{"formula": "thortveitite (Sc2Si2O7)", "sg": "C2/m", "case": "+0.5% uniaxial strain along [001]", "xc": "rigid-ion Morse (force field)", "average volume per atom [Å^3/atom]": 11.7, "measured": "unstrained Sc2Si2O7 (C2/m): volume 11.47 Å³/atom (diffraction)"}
{"formula": "monoclinic ScMo5", "sg": "C2/m, #12", "case": "at a pressure of 12 GPa", "xc": "WC", "average volume per atom [Å^3/atom]": 15.2}
{"formula": "B3 BeS", "case": "at a pressure of 3 GPa", "xc": "AFQMC", "average volume per atom [Å^3/atom]": 14.0}
{"formula": "AgCuAl", "sg": "I4mm", "xc": "DFT (LDA)", "average volume per atom [Å^3/atom]": 13.8}
{"formula": "monoclinic BaBi2O4", "sg": "C2/m, #12", "xc": "r2SCAN+D3(BJ)", "average volume per atom [Å^3/atom]": 19.1}
{"formula": "rhombohedral InGaZnO4", "sg": "R3m, #160", "case": "+1.5% [1-100] uniaxial strain", "xc": "DFT (LDA)", "average volume per atom [Å^3/atom]": 11.5}
{"formula": "Ti2Se", "sg": "P63/mmc", "xc": "hybrid DFT (HSE06)", "average volume per atom [Å^3/atom]": 17.2, "measured": "Ti2Se (Pnnm): volume 16.46 Å³/atom (diffraction)"}
{"formula": "Ba2CrNbO6", "sg": "Fm-3m", "xc": "DFT (r2SCAN)", "remark": "not the ground state", "average volume per atom [Å^3/atom]": 13.1}
{"formula": "tetragonal Rb2CaMgBi2", "sg": "P-4m2, #115", "xc": "SOGGA", "average volume per atom [Å^3/atom]": 37.8}
{"formula": "trigonal VTaCSe2", "sg": "P3m1, #156", "case": "+1.5% equibiaxial strain in (11-20)", "xc": "rVV10", "average volume per atom [Å^3/atom]": 17.1}
{"formula": "tetragonal Ca6MgCd3Al2", "sg": "I4mm, #107", "xc": "DFT (r2SCAN)", "average volume per atom [Å^3/atom]": 27.5}
{"formula": "YLuPdZnO6", "sg": "R3", "xc": "DFT (r2SCAN)", "average volume per atom [Å^3/atom]": 11.6}
{"formula": "cubic MnFe2Si", "sg": "Fm-3m, #225", "case": "+0.8% equibiaxial strain in (110)", "xc": "PET-OMat-S (machine-learned potential)", "average volume per atom [Å^3/atom]": 11.0, "measured": "unstrained MnFe2Si (Fm-3m): volume 10.92 Å³/atom (diffraction)"}
{"formula": "orthorhombic MgCa2S3", "sg": "Immm, #71", "xc": "DFT (r2SCAN)", "average volume per atom [Å^3/atom]": 21.3}
{"formula": "rhombohedral AlB3As4", "sg": "R3m, #160", "case": "at a pressure of 8 GPa", "xc": "DFT-PBEsol", "average volume per atom [Å^3/atom]": 14.6}
{"formula": "monoclinic CsAgO2", "sg": "C2/c, #15", "xc": "hybrid DFT (HSE06)", "average volume per atom [Å^3/atom]": 24.9}
{"formula": "tetragonal V3Cu2", "sg": "I4/mmm, #139", "case": "at a pressure of 9 GPa", "xc": "HISS", "average volume per atom [Å^3/atom]": 11.9}
{"formula": "2H-ScCuO2", "sg": "P63/mmc", "xc": "SCAN+rVV10", "average volume per atom [Å^3/atom]": 12.6, "measured": "volume 12.78 Å³/atom (200 K, diffraction)"}
{"formula": "tetragonal Ti4IrCu", "sg": "P4/mmm, #123", "xc": "DFT (LDA)", "average volume per atom [Å^3/atom]": 14.6}
{"formula": "Mg3Nb2O8", "sg": "R-3m", "xc": "DFT (r2SCAN)", "average volume per atom [Å^3/atom]": 12.0}
{"formula": "Mn3Co", "sg": "P63/mmc", "xc": "hybrid DFT (HSE06)", "remark": "doubtful: a missing or small moment may come from starting with too little spin, or none", "average volume per atom [Å^3/atom]": 10.0}
{"formula": "cubic Sr2AgGa", "sg": "Fm-3m, #225", "xc": "DFT (LDA)", "average volume per atom [Å^3/atom]": 26.9}
{"formula": "monoclinic Rb2NaGaI4", "sg": "P2/m, #10", "case": "at a pressure of 4 GPa", "xc": "DFT (r2SCAN)", "average volume per atom [Å^3/atom]": 35.2}
{"formula": "Sc2InS", "sg": "R-3m", "xc": "DFT (r2SCAN)", "average volume per atom [Å^3/atom]": 20.9}
{"formula": "In3Ga3AlP7", "sg": "R3m", "xc": "DFT-PBEsol", "average volume per atom [Å^3/atom]": 22.4}
{"formula": "rhombohedral Ge3Sn6C", "sg": "R3m, #160", "xc": "PET-OMAD-S (machine-learned potential)", "average volume per atom [Å^3/atom]": 27.0}
{"formula": "fluorite-type PtSn2", "sg": "Fm-3m", "case": "+2% biaxial strain in the (111) plane", "xc": "DFT (r2SCAN)", "average volume per atom [Å^3/atom]": 23.1, "measured": "unstrained PtSn2 (Fm-3m): volume 22.25 Å³/atom (diffraction)"}
{"formula": "Pb2Mn2S3Te", "sg": "Pm", "xc": "DFT (r2SCAN)", "remark": "not the ground state", "average volume per atom [Å^3/atom]": 28.7}
{"formula": "cubic CdSe", "sg": "Fm-3m, #225", "case": "-1% equibiaxial strain in (001)", "xc": "DFT-PBEsol", "average volume per atom [Å^3/atom]": 22.0, "measured": "unstrained CdSe (P63mc): volume 28.05 Å³/atom (diffraction)"}
{"formula": "monoclinic MgFe2O3", "sg": "C2/m, #12", "case": "at a pressure of 4.5 GPa", "xc": "DFT-PBEsol", "remark": "not the ground state", "average volume per atom [Å^3/atom]": 9.2}
{"formula": "rhombohedral Ga5PAs3Sb", "sg": "R3m, #160", "xc": "PET-OMat-S (machine-learned potential)", "average volume per atom [Å^3/atom]": 24.4}
{"formula": "orthorhombic Zr4PbGe", "sg": "Imma, #74", "xc": "DFT-PBEsol", "average volume per atom [Å^3/atom]": 21.3}